## orthorhombic MnPtTeSe [#51], superlattice, 1/1 stacking
PBEsol results
remark: not the ground state
DOS within ~0.4 eV of EF: 0.626 states/eV per atom
spin polarization P close to the Fermi level: -9.26 %
maximum atom-resolved spin moment: 3.163 μB

## fcc Ag
PBEsol results
Drude plasma energy ħω_p averaged over directions: 9.213 eV
ρ × λ (directional average): 8.338 10⁻¹⁶ Ω m²
observed: plasma energy = 9.01 eV (Drude fit by eye to infrared optical constants)

## monoclinic Fe₄NiPtB₆ [#12], superlattice, 2/2 stacking
MACE-MPA-0 (machine-learned potential) results
K0: 247 GPa

## cubic SrTiO₃ [#221]
PBEsol results
average volume per atom: 12 Å³/atom
observed: volume = 11.85 Å³/atom (diffraction)